[r2SCAN] ordered In0.5Al0.5P in Pna21, (210) facet: surface formation energy = 0.8 J/m²
[r2SCAN+rVV10] ordered GeTe0.5Se0.5 in R3m, (01-15) facet: surface formation energy = 0.4 J/m²
[r2SCAN] Sc2Ti5Al13 in P4/mmm, (115) facet: E_vac − EF = 4.3 eV
[r2SCAN] CsGaH3 in P-1, neutral Ga vacancy, Ga-rich: formation energy E_f = 1.9 eV
[r2SCAN] Ru5Si4 in Pnma, (010) facet: E_vac − EF = 4.8 eV
[r2SCAN] YSc2CdN in P4/mmm, (110) facet: E_vac − EF = 2.8 eV
[HSE06] TaN2H in R3m: theoretical Eg (direct) = 3.18 eV
[r2SCAN] SrGa2(SeO3)4 in P-1: cell volume per atom = 14 Å^3/atom
[r2SCAN+rVV10] MgV2Si21O48 in C2: ΔEf = -3.0 eV per atom
[r2SCAN+rVV10] SiO2 in C2/m: cell volume per atom = 15 Å^3/atom; vs experimental value: SiO2 (P3221): volume = 12.58 Å³/atom (298 K, diffraction)
[r2SCAN] PbGaF7 in Imma: shear modulus = 18 GPa, E-modulus = 45 GPa
[r2SCAN] Zr3GeN in Cmcm: cell volume per atom = 17 Å^3/atom
[r2SCAN] ThSi3N in P-3m1: density ρ = 5.46 g/cm3, E_compound − E_competing phases = 54 meV per atom, cohesive energy = 5.71 eV per atom
[LDA] La7Nb in Fm-3m, (211) surface: surface formation energy = 0.8 J/m²
[r2SCAN+rVV10] Y3Ge5Br in Cmcm, (010) surface: E_vac − EF = 3.3 eV
[r2SCAN] W3Re in Cmmm: shear modulus = 159 GPa, E-modulus = 411 GPa
[r2SCAN] WFeSi in Ama2: total magnetic moment per atom = 0.0 μ_B/atom
[r2SCAN] Rb2Y3BO4N2 in P63/mmc: shear modulus = 43 GPa, E-modulus = 112 GPa
[r2SCAN] ordered In0.5Ga0.5S in Pmn21: ΔEf = -0.7 eV per atom
[r2SCAN] Zn9SnS10 in C2: cell volume per atom = 20 Å^3/atom
[r2SCAN] Mn2AlO6 in Cmmm, (010) surface: DFT-r2SCAN adsorption energy of atomic fluorine = 1.76 eV
[r2SCAN] TaZn2Ga in P4/mmm, (110) facet: E_vac − EF = 4.2 eV
[r2SCAN+rVV10] Li2GaAlTe4 in I-4, (100) surface: surface formation energy = 0.6 J/m²
[HSE06+D3] CsK2Sb in P-3m1: total magnetic moment per atom = 0.0 μ_B/atom
[r2SCAN] Sr11CaGdBi11Cu12S36 in Pm: density ρ = 5.57 g/cm3, E_compound − E_competing phases = 9 meV per atom, cohesive energy = 3.96 eV per atom
[r2SCAN] Mn3Fe3OsN7 in R3: cell volume per atom = 11 Å^3/atom
[HSE06] NaZn3AlS5 in P212121: theoretical Eg = 3.8 eV
[HSE06] Rb6Cu3Mn2TaSe4S8 in Fddd: theoretical Eg = 0.8 eV
[r2SCAN] La3GeTe2 in I4/mmm: cell volume per atom = 33 Å^3/atom
[r2SCAN+rVV10] KBa2IrO6 in P21/c: total magnetic moment per atom = 0.0 μ_B/atom
[r2SCAN] La6Zn2O6Te2Se3 in I-4m2, (001) surface: surface formation energy = 0.7 J/m²
[r2SCAN] Sr12PbBi5PtSc5O36 in P1, (001) facet (remark: may be polar): surface formation energy = 1.2 J/m²